DFT (r2SCAN) run on CrNiAs2 [P-3m1] finished: volume = 15.4 Å³ per atom
DFT (r2SCAN) run on rock salt lanthanum monosulfide finished: volume = 25.6 Å³ per atom; vs experiment: volume = 24.24 Å³/atom (diffraction)
DFT (r2SCAN) run on LiMn2O4 [I41/amd] finished: volume = 9.8 Å³ per atom; vs experiment: LiMn2O4 (Fd-3m): volume = 9.99 Å³/atom (diffraction)
DFT (r2SCAN) run on Ca4AsBr5 [C2/m] finished: volume = 31.4 Å³ per atom
DFT (r2SCAN) run on Th5PSe4 [I4/m] finished: volume = 26.1 Å³ per atom
DFT (r2SCAN) run on MoPd8 [I4/mmm] finished: volume = 14.9 Å³ per atom
r²SCAN+rVV10 run on ZnMg3S4 [Pmn21] finished: volume = 21.7 Å³ per atom
r²SCAN+rVV10 run on BiSbTeSe2 [R3m] finished: volume = 30.0 Å³ per atom